1. CdHg₂SeTe₂ (P3m1), Cl replacing Se, 1 in 4: PBE+D3 (remark: doubtful: it includes the strain energy of another functional's geometry) substitutional energy 0.00 eV
2. BiGaO3 (R32): DFT (PBEsol) hole eff. mass (directional harmonic avg.) 1.141 m_0, max. Γ phonon freq. (computed cell) 565.2 cm-1
3. InGa₅P₆ (Cm), neutral In-on-P antisite defect (site 1 of 4), 36-atom cell: r2SCAN meta-GGA (remark: doubtful) net spin magnetisation per cell 0.299 μ_B, largest local magnetic moment (spin contribution) 0.020 μ_B
4. Fe₄Co(001) surface (I4/mmm), 7.0 Å film: DFT (PBEsol) mean NN distance 2.418 Å, extent of the slab's atomic coordinates along the surface normal 5.574 Å, shortest interatomic distance d_min 2.415 Å
5. Ga₄Lu₃InO₁₂ (R3): SevenNet-l3i5 (machine-learned potential) (remark: doubtful: the cell and its end members may not have kept one structure) enthalpy of mixing ΔH_mix from the R3 end members GaLuO₃ and GaInO₃ 2.508 meV per atom
6. Mo₂Cr(110) surface (I4/mmm), 4.3 Å film: DFT (PBEsol) (remark: doubtful) electronic DOS in a window of about ±0.2 eV centered on the Fermi energy 1.067 states/eV per atom
7. Th3Au4 (R-3), neutral Au interstitial, 28-atom cell: r2SCAN meta-GGA max. displacement of host atoms 0.759 Å
8. WSeTe (R3m), two-dimensional (2D) nanosheet, 3 layers: PBE0@PBE (remark: doubtful: the step to a band edge, which was taken from another method's bands, may not hold here) calculated minimum vertical band gap 1.467 eV
9. ordered ZnSe₀.₅Te₀.₅ (P3m1): DFT (PBEsol) cell volume per atom 25.2 Å³ per atom
10. ordered Hf₀.₇₅Zr₀.₂₅O₂ (I4̄2m), neutral O-site vacancy (next to 2 Hf), 24-atom cell, from the pure elements: DFT (PBE) ΔEf 6.06 eV
11. ordered Hf₀.₅Ti₀.₅C (R3̄m), neutral C-site vacancy, 28-atom cell: r2SCAN meta-GGA electronic DOS in a window of about ±0.4 eV centered on the Fermi energy 0.175 states/eV per atom
12. pyrite-type SnO2 (Pa-3), (001) surface, 7.8 Å film: DFT (PBEsol) electron affinity (EA) 6.79 eV [experiment: SnO2 (P42/mnm): electron affinity = 4.8 eV]
13. ordered Mo₀.₅W₀.₅SSe (P3m1), Te replacing Se (next to 3 Mo), 1 in 8: r2SCAN meta-GGA (remark: doubtful: it includes the strain energy of another functional's geometry) substitutional energy 0.88 eV
14. TiWSi₄(110) surface (F222), 4.0 Å film: MACE-MPA-0 (machine-learned potential) surface energy 1.95 J/m²
15. CoCu2 (I4/mmm), (001) surface, 16.5 Å film: DFT-LDA net magnetic moment μ 0.50 Bohr magnetons per atom
16. LuThAl6 (P-6m2), (11-20) surface, 9.4 Å film: MACE-MPA-0 (machine-learned potential) surface energy 1.13 J/m²
17. LaSi₂NbO₈ (I4̄m2), Fe replacing Si (site 1 of 2), 1 in 8: DFT (PBE) net spin magnetisation per cell 4 μ_B, largest local magnetic moment (spin contribution) 3.141 μ_B
18. MoSTe (R3m): PBE+D3(BJ) cell volume per atom 20.4 Å³ per atom
19. CsBaSb4 (Pm): DFT (PBE) a 5.484 Å, cell parameter along the b axis 4.316 Å, cell parameter along the c axis 10.60 Å
20. Ag2GeS3 (Cmc21), (010) surface, 10.6 Å film: DFT (PBEsol) electron affinity (EA) 4.57 eV
21. HfTi₂N₃ (I4/mmm), neutral Ti-site vacancy, 30-atom cell: DFT (PBEsol) electronic DOS in a window of about ±0.4 eV centered on the Fermi energy 0.291 states/eV per atom
22. PtSe₂, neutral Se-site vacancy in a sheet, 36-atom cell, Se-rich: DFT (PBE) ΔEf 1.89 eV
23. ordered BaSe₁.₅S₀.₅ (Pc): DFT-LDA theoretical density 5.034 g/cm³, mean NN distance 2.621 Å, a 9.078 Å, cell parameter along the b axis 4.760 Å, cell parameter along the c axis 9.618 Å, conventional unit cell angle β 120.4 degrees
24. LaIrSi₃ (I4mm): SevenNet-0 (machine-learned potential) formation energy from the elements -0.86 eV/atom
25. ordered Mg₀.₅Cd₀.₅Te(112̄0) surface (P3m1), 9.2 Å film: DFT (PBEsol) surface energy 0.29 J/m²
26. ordered In₀.₇₅Ga₀.₂₅P₀.₂₅As₀.₇₅ (Pmm2), neutral In-site vacancy (next to 4 As), 32-atom cell: vdW-DF-cx calculated energy gap between occupied and unoccupied states 0.000 eV
27. Pt: DFT (PBE) cell volume per atom 15.6 Å³ per atom [experiment: volume = 15.08 Å³/atom (diffraction)]
28. beta-Si₃N₄(0001) surface, 5.8 Å film: PBE0@PBE calculated minimum vertical band gap 4.484 eV [experiment: bulk Si3N4 (γ, spinel, Fd-3m): band gap = 5.05 eV (direct)]
29. TaNbSeSTe2, sheet: PBE+rVV10L workfunction 5.13 eV
30. MoGeSi (I4mm): MACE-MPA-0 (machine-learned potential) arithmetic mean of the Voigt and Reuss shear moduli 143.7 GPa, E_VRH 344.2 GPa, elastic tensor component C11 381.8 GPa, elastic tensor component C12 116.4 GPa, elastic tensor component C13 84.63 GPa, elastic tensor component C33 372.1 GPa
31. β-InSe, two-dimensional (2D) nanosheet, 1 layer: PBE+D3(BJ) formation energy from the elements -0.42 eV/atom
32. FeNiB2, (010) film, about 7 Å thick (on the ordered crystal's own axes), with Pd for the outermost Fe: r2SCAN meta-GGA electronic DOS in a window of about ±0.2 eV centered on the Fermi energy 0.344 states/eV per atom, DOS spin polarization near EF 11.92 %, largest local magnetic moment (spin contribution) 1.590 μ_B